Simulation summary

When PrMg2 (space group P4/nmm) is calculated with DFT-r2SCAN (remark: 4f levels left out), the calculated band gap Eg is 0.00 eV.

We ran TASK on Mg2BeF6 (space group P-31m) and found that its calculated band gap Eg is 10.98 eV.

When LiAgF6 (space group P-31c) is calculated with DFT-HSE06, the calculated band gap Eg is 3.61 eV.

We ran HSE06+D3 on Li3LaBi2 (space group P-3m1) and found that its calculated band gap Eg is 0.11 eV.

We ran DFT-HSE06 on RbYO2 (space group P63/mmc) and found that its calculated band gap Eg is 5.38 eV.

When LiTiO(PO4) (space group Pnma) is calculated with DFT-r2SCAN, the calculated band gap Eg is 3.66 eV.

We ran r2SCAN+rVV10 on AsClF4 (space group P1) and found that its calculated band gap Eg is 4.33 eV.

We ran HSE06+D3 on CdAl2Se4 (space group I-42m) and found that its calculated band gap Eg is 2.86 eV. As measured, CdAl2Se4 (I-4) has a band gap of 3.08 eV (13 K, optical energy gap).

When TlCuAl2Te4 (space group Amm2) is calculated with HSE06+D3, the calculated band gap Eg is 0.97 eV.

We ran DFT-r2SCAN on La2PaPO4 (space group R-3m) and found that its calculated band gap Eg is 1.21 eV.

We ran DFT-HSE06 on Li4O(OH)2 (space group I4/mmm) and found that its calculated band gap Eg is 5.71 eV.

When B2 TiZn is calculated with r2SCAN+rVV10, the calculated band gap Eg is 0.00 eV.

We ran DFT-HSE06 on Ba2OTe (space group P4/nmm) and found that its calculated band gap Eg is 2.65 eV. Measurements on it find a band gap of 2.93 eV (single crystal, optical absorption edge).

When Pb3O2Se (space group C2/m) is calculated with DFT-HSE06, the calculated band gap Eg is 0.28 eV.

When Bi2O3 (space group P-3m1) is calculated with DFT-HSE06, the calculated band gap Eg is 1.97 eV. Experiment gives Bi2O3 (β) a band gap of 2.75 eV (powder, particles about 150 nm).

When LiInF4 (space group Pbcn) is calculated with DFT-r2SCAN, the calculated band gap Eg is 5.17 eV.